Calculated properties

As measured, RuS2 (Pa-3) has a volume of 14.72 Å³/atom (diffraction). PET-OMAD-S (machine-learned potential) predicts that pyrite-type RuS2 in Pa-3 has a volume of 14 A^3/atom. WC gives B6P in R-3m (+1.2% biaxial strain in the (0001) plane) a volume of 9 A^3/atom. PET-OMAD-S (machine-learned potential) predicts that BaAl4 in Fmmm, orthorhombic has a volume of 23 A^3/atom. GFN1-xTB (tight binding) predicts that wurtzite Si0.5Ge0.5 in P63mc, hexagonal (+2.4% biaxial strain parallel to (0001)) has a volume of 24 A^3/atom. PBE+D3 predicts that Ca3MgO4 in Pm-3m, cubic has a volume of 13 A^3/atom. Measurements on Nb (Im-3m) at ambient pressure find a volume of 18.07 Å³/atom (diffraction). PET-OMAD-S (machine-learned potential) gives body-centered cubic Nb (under 1.5 GPa) a volume of 17 A^3/atom. Experimentally, SiC (F-43m) at ambient pressure has a volume of 10.35 Å³/atom (diffraction). PET-MAD-S 1.6+D3(BJ) (machine-learned potential) gives 3C-SiC (under 10 GPa) a volume of 10 A^3/atom. DFT (PBE) gives defect chalcopyrite ZnGa2Se4 a volume of 25 A^3/atom. In experiments on YB2 (P6/mmm), the volume is 12.12 Å³/atom (diffraction). DFT (PBEsol) gives YB2 in I4/mmm, tetragonal a volume of 15 A^3/atom. In the lab, TaAl3 (I4/mmm) shows a volume of 15.75 Å³/atom (293 K, diffraction). DFT (PBEsol) gives D022 TaAl3 a volume of 16 A^3/atom. When unstrained C (P63/mmc) is measured, the volume is 8.82 Å³/atom (diffraction). GFN1-xTB (tight binding) gives graphite (C) in P63/mmc, hexagonal (-1.2% biaxial strain parallel to (0001)) a volume of 8 A^3/atom. Measurements on Ru (P63/mmc) find a volume of 13.55 Å³/atom (diffraction). SCAN predicts that fcc Ru has a volume of 13 A^3/atom.